{"compound": "yttrium monochloride (YCl)", "space_group": "R-3m", "method": "PBE+D3(BJ)", "unit-cell parameter a [Å]": 3.683, "unit cell dimension c [Å]": 27.96, "density ρ [g/cm³]": 3.772, "average nearest-neighbour interatomic distance [Å]": 2.760, "mean spacing of neighbouring layers [Å]": 9.320}
{"compound": "S3Si2Te", "space_group": "C2", "method": "mBJ", "conduction-band effective mass [m_e]": 0.63}
{"compound": "RhSi3Th", "space_group": "I4mm", "system": "point defect v_Si^{0} (5-fold site), 25-atom cell, chemical potentials of the pure elements", "method": "DFT-PBEsol", "ΔEf [eV]": 2.1}
{"compound": "Cu2Pt (100) surface", "space_group": "I4/mmm", "system": "slab thickness = 6.9 Å", "method": "EAM (force field)", "γ_surf [J/m²]": 2.4}
{"compound": "Ge2N2O (010) surface", "space_group": "Cmc2_1", "system": "slab thickness = 11.7 Å", "method": "DFT-PBEsol", "IP [eV]": 6.6}
{"compound": "Zr2In2CN3", "space_group": "P4/mmm", "method": "WC", "density of states within about 0.4 eV of the Fermi energy [states/eV per atom]": 0.173}
{"compound": "cubic scandium mononitride", "system": "point defect C_i^{0}, Sc-rich limit, 54-atom supercell", "method": "optB88-vdW", "remark": "doubtful: it includes the strain energy of another functional's geometry", "ΔEf [eV]": 4.9}
{"compound": "Na3BN2", "space_group": "P21/c", "system": "neutral B interstitial, 24-atom cell", "method": "mBJ", "net magnetic moment of the simulation cell (spin only) [Bohr magnetons]": 1, "maximum atom-resolved spin moment [Bohr magnetons]": 0.182}
{"compound": "L1₁-ordered CuPt", "method": "DFT-PBE", "unit-cell parameter a [Å]": 2.741, "unit cell dimension c [Å]": 12.96, "density ρ [g/cm³]": 15.29, "average nearest-neighbour interatomic distance [Å]": 2.677, "minimum interatomic distance [Å]": 2.677, "measured": "a = 2.7, c = 12.9 Å (L1_1 (rhombohedral, ordered)); CuPt (hongshiite, R-3m): density 15.63 g/cm³"}
{"compound": "Hf2SSeTe2", "space_group": "P3m1", "system": "Zr substituting for Hf (site 2 of 4), 1 in 12", "method": "PBE+D3(BJ)", "substitution energy E_sub [eV]": -0.2}
{"compound": "tungsten diarsenide (WAs2)", "space_group": "C2/m", "method": "DFT-PBE", "unit-cell parameter a [Å]": 9.166, "lattice parameter b [Å]": 3.350, "unit cell dimension c [Å]": 7.743, "density ρ [g/cm³]": 10.68, "average nearest-neighbour interatomic distance [Å]": 2.568, "conventional unit cell angle β [°]": 119.2, "measured": "a = 9.085, b = 3.318, c = 7.69 Å (powder, X-ray diffraction, on the paper's own axes)"}
{"compound": "AsBGaSb (11-20) surface", "space_group": "R3m", "system": "slab thickness = 3.8 Å", "method": "DFT-PBEsol", "computed lowest direct bandgap [eV]": 1.264}
{"compound": "Al3As4BGa4N4", "space_group": "P3m1", "method": "DFT-PBEsol", "density ρ [g/cm³]": 4.849, "average nearest-neighbour interatomic distance [Å]": 1.957, "unit-cell parameter a [Å]": 7.031, "unit cell dimension c [Å]": 5.810, "mean nearest-neighbour distance of Al [Å]": 1.871, "mean nearest-neighbour distance of B [Å]": 1.561}
{"compound": "w-boron nitride (10-10) surface", "system": "slab thickness = 6.6 Å", "method": "DFT-PBEsol", "average nearest-neighbour interatomic distance [Å]": 1.418, "extent of the slab's atomic coordinates along the surface normal [Å]": 7.984, "minimum interatomic distance [Å]": 1.418}
{"compound": "arsenic(III) oxide (As2O3)", "space_group": "Fdd2", "system": "2D form, 3-layer slab", "method": "r²SCAN+rVV10", "electron affinity χ [eV]": 2.2}
{"compound": "marcasite-type RuP2", "space_group": "Pnnm", "system": "neutral Ru vacancy, 24-atom cell, Ru-rich", "method": "vdW-DF2", "remark": "doubtful: it includes the strain energy of another functional's geometry", "ΔEf [eV]": 3.1}
{"compound": "Hf2Ti2NbC3N2", "space_group": "Imm2", "method": "SevenNet-0 (machine-learned potential)", "bulk modulus [GPa]": 276}
{"compound": "AuLiPb8Rh2", "space_group": "P422", "method": "PET-OMAD-S (machine-learned potential)", "bulk modulus [GPa]": 66}
{"compound": "Ru2TaTi (110) surface", "space_group": "Fm-3m", "system": "slab thickness = 8.8 Å", "method": "DFT-PBE", "WF [eV]": 4.5}
{"compound": "CdS3Se3Zn5", "space_group": "P3m1", "system": "point defect Ga_Zn (site 3 of 5), 5% Ga substitution", "method": "DFT-HSE06", "remark": "doubtful", "net magnetic moment of the simulation cell (spin only) [Bohr magnetons]": 0.499, "maximum atom-resolved spin moment [Bohr magnetons]": 0.166}
{"compound": "CdHgTe2", "space_group": "P-4m2", "method": "PET-OMat-S (machine-learned potential)", "volume per atom [Å3/atom]": 37}
{"compound": "MoN2Ti (11-20) surface", "space_group": "P-6m2", "system": "slab thickness = 8.6 Å", "method": "PET-OMAD-S (machine-learned potential)", "γ_surf [J/m²]": 2.3}
{"compound": "Ge4SSnTe4", "space_group": "Cm", "system": "point defect Sb_Te (site 4 of 4), on 1 of 12 sublattice sites", "method": "DFT (LDA)", "substitution energy E_sub [eV]": 0.5}
{"compound": "aluminum nitride (AlN)", "system": "2D form", "method": "DFT-r2SCAN", "electron affinity χ [eV]": 2.1}